Calculated properties

At the MN12-SX level, monoclinic O8 Pb2 Zr3 (#12) (biaxially strained by +1% in the (010) plane) shows a computed direct gap Eg,dir of 4.773 eV.
At the HSE06 level, orthorhombic Cs2 Hf1 Na2 Se4 (#21) shows a computed direct gap Eg,dir of 3.614 eV.
At the TASK level, rhombohedral Hf3 S8 Zr1 (#166) (ε_[1-100] = +1.2%, uniaxial) shows a computed direct gap Eg,dir of 1.877 eV.
According to DD-r2SCANH, monoclinic Cl3 Sc1 (#14) (at a pressure of 8 GPa) has a computed direct gap Eg,dir of 4.779 eV.
At the HISS level, tetragonal Au1 K3 O2 Rb2 Te1 (#115) shows a computed direct gap Eg,dir of 2.970 eV and a reciprocal of the direction-averaged inverse hole effective mass of 1.602 mₑ.
At the AM05 level, orthorhombic Li3 Pd2 Pt1 Sc3 Si3 (#44) shows a computed direct gap Eg,dir of 0.860 eV.
At the AM05 level, TlLiZnS2 (I-4m2) shows a computed direct gap Eg,dir of 1.860 eV.
According to RS-DDH, rhombohedral Br2 Hf1 Se1 (#160) has a computed direct gap Eg,dir of 3.499 eV.
According to GW (G0W0 from r2SCAN), monoclinic Hg2 Pb2 S1 Se3 (#8) has a computed direct gap Eg,dir of 1.351 eV.
At the HSE06+D3 level, monoclinic Hf2 Se7 Te1 Zr2 (#6) shows a computed direct gap Eg,dir of 0.499 eV.
At the HSE06+D3 level, ZrPtS4 (P2/m) (-1% uniaxial strain along [001]) shows a computed direct gap Eg,dir of 1.832 eV, an E_strained − E_unstrained of 0.650 meV atom⁻¹ and a σ_uniaxial (tensile > 0) of -0.908 GPa.
At the LDA level, hexagonal Rb1 Sb1 Sr1 (#194) shows a computed direct gap Eg,dir of 0.473 eV.
According to TPSSh, Mg2PSb3 (Cmc21) has a computed direct gap Eg,dir of 0.876 eV.
According to PBEsol, monoclinic Ge1 Pb3 S1 Se2 Te1 (#12) (cell parameters taken from Pb3SnTeSSe2) has a computed direct gap Eg,dir of 0.344 eV.
According to PBEsol, rhombohedral I6 In2 La1 Na1 (#146) has a computed direct gap Eg,dir of 2.331 eV.
At the HSE06 level, tetragonal Cd1 Cu2 S4 Si1 (#121) shows a computed direct gap Eg,dir of 2.332 eV and a median optical transition energy E_med of 7.041 eV. Experiment gives Cd1 Cu2 S4 Si1 (Pmn21) an optical gap of 2.52 eV (at an unstated temperature, by diffuse reflectance spectroscopy).
At the r2SCAN50 level, rhombohedral In4 Mg1 Se8 Zn1 (#160) shows a computed direct gap Eg,dir of 3.246 eV.
According to HSE06@PBE, trigonal Bi2 Ge1 Sb2 Te7 (#164) (uniaxial ε_[11-20] = -2.25%, ε⊥ = 0) has a computed direct gap Eg,dir of 0.359 eV.
At the r2SCAN+D3(BJ) level, trigonal Pt1 S6 Zr2 (#164) shows a computed direct gap Eg,dir of 1.449 eV.
At the DD-r2SCANH level, hexagonal N (#194) (biaxially strained by +2% in the (0001) plane) shows a computed direct gap Eg,dir of 14.70 eV. Experimentally, N2 (Pa-3) has an optical gap of 8.5 eV (film, 6 K, VUV absorption).
At the GW (G0W0 from r2SCAN) level, Ba2Bi2O7 (C2/m) (-2.4% biaxial strain in the (010) plane) shows a computed direct gap Eg,dir of 3.168 eV.
At the DD-r2SCANH level, orthorhombic N2 O1 (#62) ([001]–[100] shear strain: +3.38%) shows a computed direct gap Eg,dir of 11.01 eV.
At the DD-r2SCANH level, C4H11NO2 (P21/c) (at 1.5 GPa) shows a computed direct gap Eg,dir of 9.225 eV.
At the PBEsol level, monoclinic In1 La1 Se1 Te1 (#6) (cell parameters taken from LaAlTeSe) (remark: doubtful: the gap is so narrow that the bands may be crossed or inverted) shows a computed direct gap Eg,dir of 0.302 eV.
According to HSE06, a two-dimensional crystal of Ag1 F1 has a computed direct gap Eg,dir of 3.165 eV.
At the B3LYP level, trigonal Bi2 N2 Pb3 Sr3 (#164) (at a pressure of 2 GPa) (remark: doubtful) shows a computed direct gap Eg,dir of 0.637 eV.
At the B1WC level, trigonal Cd1 O8 Zn7 (#156) shows a computed direct gap Eg,dir of 1.532 eV.
According to HSE06@PBE, β-Ga2O3 (#12) has a computed direct gap Eg,dir of 4.023 eV. Experiment gives it a smallest direct gap of 4.9 eV (β, ARPES).
According to mTASK, monoclinic Nb2 Pd1 S6 (#12) (ε_[010] = +2%, uniaxial) has a computed direct gap Eg,dir of 0.520 eV.
At the LDA level, monoclinic Cl4 H2 Si2 (#14) shows a computed direct gap Eg,dir of 4.320 eV.
At the mBJ level, monoclinic O9 Pb3 Sn1 Ti1 Zr1 (#8) shows a computed direct gap Eg,dir of 3.645 eV.
At the rSCAN level, tetragonal B1 Cu1 Hg1 Se4 Zn1 (#82) (ε_[100] = +0.5%, uniaxial) shows a computed direct gap Eg,dir of 0.549 eV.